Simulation summary

We ran PBE on a nanosheet of HfSnS2Se2 (ε_biax = +1.6% in plane) and found that its ionization potential is 6.3 eV.

We ran PBEsol on GaBP2 [P3m1] (+2% biaxial strain in the (0001) plane) and found that its lowest optical phonon at the zone centre (negative if imaginary) is 115.8 cm⁻¹.

When HgBiO2 [R-3m, #166] is calculated with r2SCAN (remark: doubtful: it includes the strain energy of another functional's geometry), the energy relative to the P63/mmc structure is -1.04 meV/atom.

We ran PBE on Li2ErIn [Fm-3m] and found that its volume is 21 Å³ per atom.

We ran PBE on zinc tin trioxide [R3c, #161] and found that its density is 6.558 g/cm³, its mean distance to the nearest neighbour is 2.033 Å, its lattice constant a is 5.350 Å, its lattice constant c is 14.22 Å and its mean distance from the Sn site to its 3 nearest neighbours is 2.074 Å. In experiments on it, a = 5.262, c = 14.003 Å (powder).

When rhombohedral RbGeI3 [R3m] (-1.5% biaxial strain in the (10-10) plane) is calculated with rSCAN (remark: doubtful: the k-mesh, or the interpolation on it, may be too coarse), the hole mass (harmonic mean over directions) is 0.148 m_e and the energy relative to the unstrained cell is -11.28 meV/atom.

When a nanosheet of VSeTe is calculated with PBE, the net magnetic moment is 0.3 μB per atom.

We ran PBE+D3(BJ)+U on LaCeBr6 [P-6, #174] (uniaxial ε_[11-20] = +2%, ε_⊥ = 0) and found that its largest spin moment on one atom is 0.991 μB.

We ran rSCAN on WC-type niobium(III) nitride (at 12 GPa) and found that its density of states within about 0.2 eV of the Fermi level is 0.091 states/eV per atom.

When BaCaAl8 [C2/m, #12] is calculated with AM05 (remark: doubtful), the density of states within about 0.2 eV of the Fermi level is 0.298 states/eV per atom.

When Sn3Ge5 [Cm, #8] is calculated with BLYP, the density of states within about 0.2 eV of the Fermi level is 0.097 states/eV per atom.

When CaMnBi2 [P4/nmm, #129] is calculated with PBE (remark: not the ground state), the density of states within about 0.2 eV of the Fermi level is 0.580 states/eV per atom, the spin polarisation near the Fermi level is -10.33 % and the largest spin moment on one atom is 3.987 μB. Experimentally, CaMnBi2 (P4/nmm) has an ordered moment of 3.68 μB (single crystal, for Mn, 50 K, single-crystal neutron diffraction).

When metallic silver [Im-3m, #229] is calculated with PBEsol, the volume is 17 Å³ per atom. In experiments on Ag (Fm-3m), the volume is 17.06 Å³/atom (diffraction).

When trimanganese tellurate [R3, #146] is calculated with PBE (remark: doubtful), the density of states within about 0.2 eV of the Fermi level is 0.075 states/eV per atom and the spin polarisation near the Fermi level is -53.51 %.

We ran HSE06 on beta-gallium monoselenide [P63/mmc, #194] (biaxially strained by +1.2% in the (0001) plane) and found that its calculated smallest direct gap is 1.412 eV. Experiment gives unstrained GaSe (P63/mmc) a smallest direct gap of 1.97 eV (powder, diffuse reflectance).

When SnSi4C5 [P3m1] (+1.5% biaxial strain in the (0001) plane) is calculated with GFN1-xTB (tight binding), the volume is 12 Å³ per atom.

When InHF2 [P4/mmm, #123] (biaxially strained by +3% in the (001) plane) is calculated with PBE, the energy relative to the unstrained cell is 18.85 meV/atom and the mean in-plane stress, positive in tension is 5.673 GPa.

We ran PBE on HfNb3 [P4/mmm, #123] and found that its density of states within about 0.2 eV of the Fermi level is 1.496 states/eV per atom and its mean Fermi velocity is 4.136 10⁵ m/s.

We ran LDA on berlinite aluminum orthophosphate (biaxially strained by -2% in the (0001) plane) and found that its mean electron effective mass is 0.51 electron masses.

When Zr3CN2 [C2/m, #12] (C2/m atomic arrangement with 50% mixed pairs) is calculated with PBEsol, the density of states within about 0.4 eV of the Fermi level is 0.286 states/eV per atom and the energy relative to the C2/m order with 44% unlike pairs is 0.018 meV/atom.

When aluminium nitride [Fm-3m, #225] is calculated with r2SCAN, the bulk modulus is 278 GPa. Experimentally, it has a bulk modulus of 295 GPa (powder, diamond anvil cell equation of state).

When GaAl3As4 [Cm] (+1.5% shear strain between [001] and [010]) is calculated with LDA, the mean electron effective mass is 0.13 electron masses.

We ran PBE on gallium monoarsenide (uniaxial ε_[111] = -4.5%, ε_⊥ = 0) and found that its mean distance to the nearest neighbour is 2.423 Å, its shortest distance from As to its first shell of neighbours is 2.423 Å and its longest distance from As to its first shell of neighbours is 2.462 Å.

When MnPd2 [Pnma, #62] (biaxially strained by +2% in the (001) plane) is calculated with PBEsol, the volume is 15 Å³ per atom.

When MgSnAl4O8 [F-43m, #216] is calculated with PBE, the mean electron effective mass is 2.72 electron masses.

When RuFeS4 [P2/m, #10] is calculated with HSE06, the calculated smallest direct gap is 2.311 eV.

We ran PBEsol on Ir2Co3Ni [C2/m, #12] (-1.2% strain applied along the [001] axis) and found that its net magnetic moment is 0.9 μB per atom.

When high-temperature clinoenstatite (MgSiO3) [C2/c] (+1% uniaxial strain along [100], other dimensions held) is calculated with PET-OMAD-S (machine-learned potential), the energy relative to the unstrained cell is 0.639 meV/atom and the uniaxial stress, positive in tension is 1.851 GPa.

We ran rigid-ion Morse (force field) on alpha-quartz GeO2 [P3221] (+2.4% biaxial strain in the (0001) plane) (remark: doubtful) and found that its energy relative to the unstrained cell is 2.876 meV/atom and its mean in-plane stress, positive in tension is 1.519 GPa.

We ran MACE-MPA-0 (machine-learned potential) on ZnO [F-43m] and found that its shear modulus (Hill average) is 41.40 GPa, its Young's modulus (Hill average) is 112.2 GPa, its elastic constant C11 is 157.7 GPa, its elastic constant C12 is 115.2 GPa, its elastic constant C44 is 64.56 GPa and its Poisson's ratio (Hill average) is 0.355. Experiment gives ZnO (P63mc) a Young's modulus of 123.5 GPa (polycrystal, 298 K) and a Poisson's ratio of 0.358 (single crystal). Experiment gives ZnO (wurtzite, P63mc) a shear modulus of 45 GPa.

When Cd3Y2Pb3 [P-6m2] is calculated with PW91, the volume is 29 Å³ per atom.

We ran r2SCAN on metallic rhodium (at 5 GPa) and found that its volume is 14 Å³ per atom. Experimentally, Rh (Fm-3m) at ambient pressure has a volume of 13.75 Å³/atom (diffraction).